According to PET-OMat-S+D3(BJ) (machine-learned potential), BiSbSeTe2 (Cm, No. 8) (remark: without LO-TO splitting) has a highest optical phonon frequency at Γ of 169 1/cm. At the PET-OMat-S (machine-learned potential) level, rock-salt AgCl (Fm-3m, No. 225) (using the NaCl cell parameters) (remark: without LO-TO splitting) shows a highest optical phonon frequency at Γ of 72 1/cm. In experiments on unstrained AgCl (Fm-3m), the highest zone-centre phonon is 119 cm⁻¹ (25 K, far-infrared reflection). At the DFT-PBE level, In2AsP (P-4m2) (+2% uniaxial strain along [001], other dimensions held) (remark: without LO-TO splitting) shows a highest optical phonon frequency at Γ of 271 1/cm. At the DFT-PBEsol level, alpha-Li3N (-1% [0001] uniaxial strain) (remark: without LO-TO splitting) shows a highest optical phonon frequency at Γ of 722 1/cm. At the DFT-r2SCAN level, TiZrO4 (C2/m, No. 12) (remark: without LO-TO splitting) shows a highest optical phonon frequency at Γ of 852 1/cm. Experimentally, TiZrO4 (alloy, Pbcn) has a highest zone-centre phonon of 799 cm⁻¹ (Raman spectroscopy). According to MACE-MPA-0 (machine-learned potential), PdPtGeSi (Pmc2_1, No. 26) (remark: without LO-TO splitting) has a highest optical phonon frequency at Γ of 331 1/cm. At the DFT-PBEsol level, NbP (I41md) (remark: without LO-TO splitting) shows a highest optical phonon frequency at Γ of 391 1/cm. As measured, NbP (I41md) has a highest zone-centre phonon of 391 cm⁻¹ (single crystal, Raman at room temperature). At the MACE-MPA-0 (machine-learned potential) level, PbGe3O8 (Cmmm, No. 65) (remark: without LO-TO splitting) shows a highest optical phonon frequency at Γ of 705 1/cm. At the DFT-PBEsol level, TaNbC2 (R-3m) (remark: without LO-TO splitting) shows a highest optical phonon frequency at Γ of 672 1/cm. At the SevenNet-0 (machine-learned potential) level, SiSn2GeO8 (Cmm2, No. 35) (remark: without LO-TO splitting) shows a highest optical phonon frequency at Γ of 793 1/cm. At the DFT-r2SCAN level, AlSb (remark: without LO-TO splitting) shows a highest optical phonon frequency at Γ of 316 1/cm. Measurements on it find a highest zone-centre phonon of 319 cm⁻¹ (infrared reststrahlen reflectivity). At the PET-OMat-S (machine-learned potential) level, NbTaCN (Pmm2, No. 25) (-1.2% (010) biaxial strain) (remark: without LO-TO splitting) shows a highest optical phonon frequency at Γ of 642 1/cm. According to PET-MAD-S 1.6 (machine-learned potential), HfSiTe (P4/nmm) (remark: without LO-TO splitting) has a highest optical phonon frequency at Γ of 319 1/cm. At the WC level, B3 ZnO (-3% (110) biaxial strain) (remark: without LO-TO splitting) shows a highest optical phonon frequency at Γ of 419 1/cm. Experiment gives ZnO (P63mc) a highest zone-centre phonon of 552 cm⁻¹ (the silent B1 mode, at 10 K, by inelastic neutron scattering, on a single crystal). According to DFT-PBE, a nanosheet of Sn2STe (under an in-plane biaxial strain of +1%) (remark: without LO-TO splitting) has a highest optical phonon frequency at Γ of 273 1/cm. According to DFT-PBE, rock-salt PbTe (Fm-3m, No. 225) (remark: without LO-TO splitting) has a highest optical phonon frequency at Γ of 25 1/cm. In experiments on it, the highest zone-centre phonon is 25.81 cm⁻¹ (rocksalt, single crystal, 100 K, inelastic neutron scattering). According to r²SCAN+D3(BJ), SnSi3O8 (Immm, No. 71) (remark: without LO-TO splitting) has a highest optical phonon frequency at Γ of 954 1/cm. According to SevenNet-l3i5 (machine-learned potential), AlIn2ScO6 (R3, No. 146) (remark: without LO-TO splitting) has a highest optical phonon frequency at Γ of 620 1/cm. At the DFT-PBEsol level, NaCl (remark: without LO-TO splitting) shows a highest optical phonon frequency at Γ of 167 1/cm. Experiment gives NaCl (Fm-3m) a highest zone-centre phonon of 164 cm⁻¹ (film, far-infrared transmission). According to MACE-MPA-0 (machine-learned potential), LiInO2 (P-6m2) (remark: without LO-TO splitting) has a highest optical phonon frequency at Γ of 593 1/cm. At the DFT-PBE level, L10 PtZn (P4/mmm) (at 9 GPa) (remark: without LO-TO splitting) shows a highest optical phonon frequency at Γ of 215 1/cm. At the DFT-PBE level, Al3Co (P4/mmm, No. 123) (remark: without LO-TO splitting) shows a highest optical phonon frequency at Γ of 307 1/cm. According to MACE-MPA-0 (machine-learned potential), GaIn3As4 (R3m, No. 160) (-0.8% (0001) biaxial strain) (remark: without LO-TO splitting) has a highest optical phonon frequency at Γ of 236 1/cm. According to r²SCAN+D3(BJ), Ru (strained +3.38% in shear between [0001] and [1-100]) (remark: without LO-TO splitting) has a highest optical phonon frequency at Γ of 269 1/cm. According to DFT-PBEsol, ScP (F-43m) (remark: without LO-TO splitting) has a highest optical phonon frequency at Γ of 321 1/cm. According to PET-OMAD-S (machine-learned potential), WNi2Al (Fm-3m) (at 16 GPa) (remark: without LO-TO splitting) has a highest optical phonon frequency at Γ of 344 1/cm. At the non-SCC DFTB (tight binding) level, 4H-SiC (remark: without LO-TO splitting) shows a highest optical phonon frequency at Γ of 800 1/cm. In the lab, SiC (3-layer polytype, F-43m) shows a highest zone-centre phonon of 795 cm⁻¹ (Raman). According to DFT-r2SCAN, GaLu5Y2N8 (P4/mmm, No. 123) (remark: without LO-TO splitting) has a highest optical phonon frequency at Γ of 590 1/cm. According to DFT-PBEsol, Al2InP3 (P3m1, No. 156) (remark: without LO-TO splitting) has a highest optical phonon frequency at Γ of 437 1/cm. At the DFT-PBE level, Ta2SiGe (Pmmm, No. 47) (remark: without LO-TO splitting) shows a highest optical phonon frequency at Γ of 345 1/cm. According to DFT-PBE, GaInSb2 (P3m1, No. 156) (remark: without LO-TO splitting) has a highest optical phonon frequency at Γ of 194 1/cm. At the DFT (LDA) level, α-cristobalite SiO2 (remark: without LO-TO splitting) shows a highest optical phonon frequency at Γ of 1147 1/cm. Experimentally, it has a highest zone-centre phonon of 1196 cm⁻¹ (powder, infrared spectroscopy).